Simulation summary

CeCrF5 (C2/c, no. 15) was studied in r2SCAN+U, where its number of 5d electrons per cerium atom in filled states equals 0.9, its occupied Ce 5d band center relative to the valence band maximum equals -6.44 eV, its number of 4f electrons per cerium atom in filled states equals 1.2, its occupied Ce 4f band center relative to the valence band maximum equals -0.55 eV, its number of 3d electrons per chromium atom in filled states equals 4.3 and its occupied Cr 3d band center relative to the valence band maximum equals -1.60 eV.
Within DFT (r2SCAN), K2ZnH4 (Pnma, no. 62) is found to have an elastic shear modulus of 13.1 GPa, a Young's modulus E of 32.0 GPa, a Poisson's ratio ν of 0.22, a crystallographic density D_x of 2.16 g/cm3, a bulk modulus of elasticity of 19.0 GPa and a universal anisotropic index of 0.02.
Within DFT (r2SCAN), VSn2 (I4/mcm, no. 140) is found to have a Bader partial charge averaged over V sites of 0.63 e and a Bader partial charge averaged over Sn sites of -0.32 e.
Ba3Cu2Ga9 (Immm, no. 71) was studied in DFT (r2SCAN), where its number of 4p electrons per gallium atom in filled states equals 2.4 and its normalized first moment of the occupied Ga 4p projected density of states about E_F equals -3.17 eV.
Within DFT (r2SCAN), Li2CuPtO4 (P2/m, no. 10) is found to have an E above hull of 41 meV atom⁻¹, an energy of cohesion of 4.28 eV per atom, a crystallographic density D_x of 7.24 g/cm3 and a formation energy with SOC of -1.284 eV per atom.
Ba3NiGe2O8 (P-3m1, no. 164) was studied in r2SCAN+U, where its maximum local spin magnetic moment μ_spin within a sphere equals 1.75 Bohr magnetons.
Ce3PuO7 (Cmcm, no. 63) was studied in r2SCAN+U, where its net magnetization equals 0.5 μB per atom.
Within r2SCAN+U+rVV10 shifted to the HSE06 gap, Fr2NiI5 (I4mm, no. 107) is found to have a long-wavelength refractive index of 3.11, an ion-clamped dielectric constant of 9.65, an index of refraction n for 589 nm light of 2.21, a static electronic birefringence of 0.976, a refractive-index anisotropy at 589 nm of 0.479 and a direct absorption edge (α = 1 μm⁻¹) of 0.55 eV.
Sc4GeP2 (Cmcm, no. 63) was studied in DFT (r2SCAN) (remark: metallic, and in good metals electrons carry most of the heat), where its K/G equals 1.83, its longitudinal elastic wave velocity (v_l) equals 6.49 km s⁻¹, its transverse speed of sound equals 3.65 km s⁻¹, its mean sound velocity v_m equals 4.06 km s⁻¹, its Θ_D equals 443 K and its lower limit of lattice thermal conductivity equals 1.0 W/m·K.
Within DFT (r2SCAN), TiNbAuAl (Pmmm) is found to have an interband ε_2 at 0.5 eV of 104, an interband ε_2 at 0.75 eV of 53, an interband ε_2 at 1 eV of 41, an interband ε_2 at 1.25 eV of 33, an interband ε_2 at 1.5 eV of 21 and an interband ε_2 at 2 eV of 16.
alpha-Rb2C2O4 was studied in DFT (r2SCAN), where its effective mass of electrons at an angle of 2° to the crystallographic a axis equals 2.1 m0, its m_e* along b equals 11 m0 and its electron effective mass at 2° from c* equals 32 m0.
Ba2Pd6Sb (C2/m) was studied in DFT (r2SCAN), where its mean Bader basin volume V_Bader of Ba equals 23.7 Å³, its mean Bader basin volume V_Bader of Pd equals 20.4 Å³ and its mean Bader basin volume V_Bader of Sb equals 22.3 Å³.
CsCd2 (Imma, no. 74) was studied in DFT (r2SCAN), where its CIE 1976 lightness equals 75, its colour parameter a* equals 0.00, its b* value equals -7 and its CIE 1976 a,b chroma equals 7.
Within DFT (r2SCAN), ScPd5Al4 (P4/mmm, no. 123) is found to have a hyperbolic spectral bandwidth Δ(ħω) of 0.00 eV and an average interband dielectric loss factor ε″ over the 800–2500 nm band of 25.
TaMn2Pt (P4/mmm, no. 123) was studied in DFT (r2SCAN), where its magnitude of the Ta spin magnetic moment with spin-orbit coupling equals 0.88 Bohr magnetons, its magnitude of the Mn spin magnetic moment with spin-orbit coupling equals 3.13 Bohr magnetons and its total spin moment (SOC included) equals 4.97 μB per formula unit.
Ba2(ClO2)4·7H2O (C2/c) was studied in r2SCAN+rVV10, where its atomic volume equals 11 Å3/atom. Experiment gives Ba2(ClO2)4·7H2O (C2/c) a volume of 11.38 Å³/atom (150 K, diffraction).